Simulation summary

At the PBE+U level, orthorhombic KNiBO3 (space group P2_12_12_1) shows a total magnetic moment per atom of 0.00 Bohr magnetons per atom.
According to HSEsol, trigonal KMgNiO6I (space group P312) ((0001)-plane biaxial strain: +1.2%) has a total magnetic moment per atom of 0.20 Bohr magnetons per atom.
At the DFT (PBE) level, rhombohedral LiDy4FeCd2 (space group R-3m) shows a total magnetic moment per atom of 2.56 Bohr magnetons per atom.
At the RPBE level, tetragonal FePtPd6 (space group P4/mmm) shows a total magnetic moment per atom of 0.65 Bohr magnetons per atom.
At the r2SCAN meta-GGA level, trigonal Fe3Co2Pd (space group P-3m1) shows a total magnetic moment per atom of 2.20 Bohr magnetons per atom.
According to r2SCAN meta-GGA, orthorhombic FePdB2 (space group Amm2) has a total magnetic moment per atom of 0.46 Bohr magnetons per atom.
At the PBE+U level, hexagonal K3Co2F9 (space group P6_3/mmc) shows a total magnetic moment per atom of 0.57 Bohr magnetons per atom.
At the r2SCAN0 level, orthorhombic MgCoO2 (space group Pmc2_1) shows a total magnetic moment per atom of 0.00 Bohr magnetons per atom.
At the DFT (PBE) level, tetragonal Sr2CoMnO5 (space group P4/mmm) (uniaxial [001] strain of +2.4%) shows a total magnetic moment per atom of 0.63 Bohr magnetons per atom.
According to PBE+U, monoclinic Gd3CoNi (space group C2/m) has a total magnetic moment per atom of 4.44 Bohr magnetons per atom. As measured, Gd3CoNi (C2/m) has a net moment of 4.42 μB/atom (in a field of 70 kOe, at 5 K, by magnetisation measurements, on a polycrystal).
According to DFT (PBEsol), monoclinic Co3Fe (space group C2/m) (biaxially strained by +2.4% in the (001) plane, cell otherwise fixed) has a total magnetic moment per atom of 1.86 Bohr magnetons per atom.
According to WC, Ce3InO (space group Pm-3m) has a total magnetic moment per atom of 0.27 Bohr magnetons per atom.
At the r2SCAN meta-GGA level, MnFe2 (space group P-3m1) (-2% biaxial strain in the (0001) plane) shows a total magnetic moment per atom of 1.89 Bohr magnetons per atom.
According to WC, monoclinic NiFe (space group C2/m) (uniaxial [001] strain of +1.6%) has a total magnetic moment per atom of 1.62 Bohr magnetons per atom. As measured, unstrained NiFe (alloy, Fm-3m) has a saturation moment per atom of 1.64 μB (magnetic induction).
At the optB86b-vdW level, rhombohedral LaFeO3 (ferromagnetic order) shows a total magnetic moment per atom of 0.57 Bohr magnetons per atom. Experiment gives LaFeO3 (orthorhombic perovskite, Pnma) a saturation moment per atom of 0.0088 μB (single crystal, in a saturating field, weak ferromagnetic moment of canted antiferromagnet, bulk).
At the r2SCAN meta-GGA level, tetragonal Ca2RuNbO6 (space group I4/m) shows a total magnetic moment per atom of 0.10 Bohr magnetons per atom.